ZrSiC2 (P63mc) by revPBE => average electron effective mass 0.66 m_0
Zr2GeSiO8 (I-4), -0.8% [100] uniaxial strain by PET-OMat-S (machine-learned potential) => energy difference ΔE with respect to the unstrained lattice 0.587 meV per atom, uniaxial tensile stress (negative in compression) -2.224 GPa
TaVSe5 (Pmma) by DFT-LDA => total magnetic moment per atom 0.11 μB per atom
Fe3PtPd (P4mm) by DFT (PBEsol) => average DOS within approximately ±0.2 eV of the Fermi level 0.744 states/eV per atom, spin polarisation of the electronic states near the Fermi level -34.25 %, largest single-site spin moment (m_max) 2.909 μ_B
xenotime-type lutetium arsenate by r²SCAN+rVV10 => average electron effective mass 0.43 m_0
PbGe3S2Se2 (Imm2) by DFT-LDA => computed electronic band gap 0.31 eV
Mg2CuZnO4 (Amm2) by DFT (PBE) => E_form -1.74 eV per atom
galena (lead sulfide) (Fm-3m) by GW (G0W0 from PBE) => computed electronic band gap 0.81 eV [experiment: band gap = 0.41 eV (powder, diffuse reflectance)]
HfZrSiGe (Pm), +2% biaxial strain in the (001) plane, other dimensions held by WC => average DOS within approximately ±0.2 eV of the Fermi level 0.326 states/eV per atom
SnZnTe2 (R-3m), at a pressure of 3 GPa by DFT (PBEsol) => a-axis lattice constant 4.118 Å, unit cell dimension c 20.45 Å, crystal density 7.287 g/cm3, mean distance to the closest neighbouring atom 2.874 Å, shortest Te–neighbor distance in the first coordination shell 2.818 Å, maximum first-shell bond length around tellurium 3.040 Å
Ti3Ta2Ru4Cu (P4mm) by RPBE => computed electronic band gap 0.00 eV
Cs2HgBiF6 (Fm-3m), at a pressure of 4 GPa by DFT (PBEsol) => a-axis lattice constant 9.298 Å, crystal density 6.522 g/cm3, mean distance to the closest neighbouring atom 2.452 Å, shortest Cs–neighbor distance in the first coordination shell 3.289 Å, maximum first-shell bond length around cesium 3.289 Å, volume change -8.229 %
YSc2InN4 (Pmm2) by DFT (PBEsol) => hole conductivity effective mass (directional harmonic mean) 0.365 m_0
Ni3Pd (Fm-3m), at a pressure of 2 GPa by MACE-MPA-0 (machine-learned potential) => minimum optical phonon frequency ω_min at the Γ point (imaginary modes negative) 162.6 cm-1
Cr2In (I4/mmm), under +3.6% shear between [100] and [001] by DFT-LDA => average DOS within approximately ±0.2 eV of the Fermi level 0.934 states/eV per atom, average Fermi velocity 2.751 10⁵ m/s, energy difference ΔE with respect to the unstrained lattice 5.418 meV per atom, stress in shear 3.481 GPa
LiMg2Sn (Cm) by DFT-LDA => average DOS within approximately ±0.2 eV of the Fermi level 0.330 states/eV per atom, average Fermi velocity 8.968 10⁵ m/s
Ga4Al2PAs5 (Cm), +3% biaxial strain in the (100) plane, other dimensions held by DFT (PBEsol) => mean distance to the closest neighbouring atom 2.458 Å, shortest Al–neighbor distance in the first coordination shell 2.401 Å, maximum first-shell bond length around aluminum 2.511 Å
GeSi7 (P3m1) by DFT (PBEsol) => average volume per atom 20.3 A^3/atom
Ta4MoWCo2 (P4/mmm) by DFT (PBE) => total magnetic moment per atom 0.25 μB per atom
LaYO3 (lanthanum yttrium oxide) (P3m1) by DFT (PBE) (remark: without LO-TO splitting) => highest Γ-point phonon frequency 479 cm-1
Cd4S2SeTe (Pm), at a pressure of 2 GPa by HSE06@PBE => computed minimum direct band gap 1.121 eV
YSc3Ga3N7 (R3m), at the lattice parameters of YSc3In3N7 by DFT (PBEsol) => mean distance to the closest neighbouring atom 2.279 Å, average of the 6 shortest interatomic distances from the Ga site 2.266 Å
In3GaSe3S, nanosheet, under an in-plane biaxial strain of -2.4% by revPBE+D3(BJ) => ionization energy 5.75 eV
CdZnTe2 (P3m1) by DFT (PBEsol) => modulus of rigidity (Hill average) 17.17 GPa, Hill-averaged Young's modulus 45.62 GPa, elastic constant C11 66.84 GPa, elastic constant C12 33.45 GPa, elastic constant C13 28.16 GPa